DFT results

formula & space group & theory & atomic volume [Å³ per atom] & experiment \\
\hline
wurtzite CdTe & - & DFT (LDA) & 34 & CdTe (F-43m): volume 34.01 Å³/atom (diffraction) \\
rhombohedral NbTaKNaO$_{6}$ & R3 & DFT (PBEsol) & 14 & - \\